Computed values

1. ZnCdS₂ (space group P4̄m2, #115), +0.75% (001) biaxial strain: DFT (PBEsol) strain energy per atom 0.438 meV/atom, half-trace of the in-plane stress tensor (compression negative) 0.523 GPa
2. hexagonal GaInO₃ (space group P6₃/mmc, #194), +2% (0001) biaxial strain: DFT (PBE) m_e* 0.19 m_e
3. Li2AgAl3O6 (space group C2/m), -2.4% biaxial strain in the (001) plane: DFT (PBE) unit cell dimension a 10.40 angstrom, b lattice parameter 2.805 angstrom, lattice constant c 8.719 angstrom, volumetric mass density 4.483 g/cc, average nearest-neighbor distance 1.980 angstrom, d_min(Al–first shell) 1.860 angstrom
4. RuCo2PdSi8 (space group Pmmm), at 8 GPa: DFT (PBEsol) unit cell dimension a 3.710 angstrom, b lattice parameter 5.769 angstrom, lattice constant c 7.400 angstrom, volumetric mass density 5.768 g/cc, average nearest-neighbor distance 2.290 angstrom, d_min(Si–first shell) 2.247 angstrom
5. D022 vanadium trialuminide, +3.6% biaxial strain in (001), no Poisson relaxation: PET-MAD-S 1.6 (machine-learned potential) strain energy per atom 38.24 meV/atom, half-trace of the in-plane stress tensor (compression negative) 10.94 GPa
6. CaPbTi2O6 (space group P4mm), -2.4% uniaxial strain along [110]: DFT (PBEsol) (remark: doubtful) m_e* 0.73 m_e
7. NiPtFeMn (space group Pmmm, #47), +3% biaxial strain in (010), no Poisson relaxation: DFT (PBEsol) (remark: not the ground state; doubtful) strain energy per atom 25.92 meV/atom
8. MoReS₄, nanosheet: rSCAN density of states within about 0.2 eV of the Fermi energy 0.560 states/eV per atom
9. AsSbSeTe₂ (space group Imm2, #44): DFT (PBEsol) density of states within about 0.2 eV of the Fermi energy 0.601 states/eV per atom
10. AlGaCu₂O₄ (space group C2/m, #12), -0.5% (001) biaxial strain: PET-OMat-S (machine-learned potential) average volume per atom 10.7 A^3/atom
11. Al₂AsBi (space group P3m1, #156): PET-OMat-S (machine-learned potential) frequency of the lowest Γ-point optical mode (negative values denote imaginary frequencies) 45.54 1/cm
12. bismuth (Bi) (space group Fm3̄m, #225): PBEsol+SOC average volume per atom 30.9 A^3/atom; vs expt.: Bi (R-3m): volume 34.99 Å³/atom (4 K, diffraction)
13. Li₈GeO₆ (space group P6₃cm, #185): rigid-ion Morse (force field) c44 43.51 GPa, VRH Poisson's ratio 0.329, longitudinal sound velocity v_l (polycrystalline) 7.855 km/s, S-wave velocity of the polycrystalline material 3.962 km/s, Debye temperature from elastic constants 622.6 K
14. wurtzite ZnSe (space group P63mc), +2% biaxial strain in the (0001) plane: PET-OMAD-S+D3(BJ) (machine-learned potential) strain energy per atom 7.217 meV/atom, half-trace of the in-plane stress tensor (compression negative) 2.606 GPa
15. WMoSe3Te (space group P3m1): PBE+D3(BJ) formation energy from the elements -0.48 eV per atom
16. AuScGa2 (space group Fm-3m): r2SCAN meta-GGA average volume per atom 17.4 A^3/atom